Computed values

Compound	Space group	Case	experiment	Theory	Remark	Result
VCl2 (vanadium dichloride)	C2/m	-3% (001) biaxial strain	-	DFT-LDA	doubtful	electron effective mass 1.50 m_0
SnSi3	P-4m2	+1.5% (001) biaxial strain	-	GFN1-xTB (tight binding)	without LO-TO splitting	highest Γ-point phonon frequency 443 cm⁻¹
VSnS4	P-3m1	+2% [1-100] uniaxial strain	-	PBE+D3(BJ)	-	volume per atom 20 Å^3/atom
NiAl	R-3m	+4.5% biaxial strain in the (0001) plane	unstrained NiAl (Pm-3m): volume = 11.96 Å³/atom (diffraction)	SevenNet-l3i5 (machine-learned potential)	-	volume per atom 13 Å^3/atom